Calculated properties

Crystal, Symmetry, Case, Theory, Remark, Result, measured
SnAl2BaO6, "I-42m, No. 121", -, DFT (r2SCAN), -, volume 10.9 Å³/atom, -
ordered Sn0.0625Si0.4375Ge0.5, "P-4m2, No. 115", -, PET-OMAD-S (machine-learned potential), -, formation energy 0.03 eV/atom, -
In3GaP4, Cm, -, DFT (r2SCAN), -, lattice constant a 15.18 Å; lattice constant b 4.083 Å; lattice constant c 7.080 Å; density 4.596 g/cm³; mean distance to the nearest neighbour 2.461 Å; β of the conventional cell 117.6 °, -
LaCoPS, P4/nmm, -, MACE-MPA-0 (machine-learned potential), -, formation energy -1.13 eV/atom, -
Ga2Al3YN6, "P3m1, No. 156", -, GW (G₀W₀@PBEsol), -, calculated band gap 1.54 eV, -
HfZrO4, Pc, +0.8% uniaxial strain along [010], HSE06@PBE, -, calculated smallest direct gap 6.279 eV, -
rock-salt CsH, -, -, HSE06@PBE, -, calculated band gap 3.24 eV, band gap 4.4 eV (at zero pressure)
MnP-type VAs, Pnma, -, DFT (PBE), -, density of states within about 0.2 eV of the Fermi level 0.612 states/eV per atom, -
MgCd2F6, "P-3m1, No. 164", -, DFT (PBEsol), doubtful, hole mass (harmonic mean over directions) 7.682 m_e, -
RhCo, "P21/m, No. 11", on the lattice of CoFe, DFT (PBE), -, density of states within about 0.2 eV of the Fermi level 1.497 states/eV per atom; spin polarisation near the Fermi level 16.97 %; largest spin moment on one atom 1.364 μB, -
Li2Be2CSe, P4mm, on the lattice of Li2Be2CTe, PBE+D3(BJ), -, mean distance to the nearest neighbour 2.165 Å; mean distance from the Se site to its 13 nearest neighbours 2.792 Å, -
β1-ZnNi, -, -, PET-OMat-S (machine-learned potential), -, volume 12.0 Å³/atom, volume 12.19 Å³/atom (diffraction)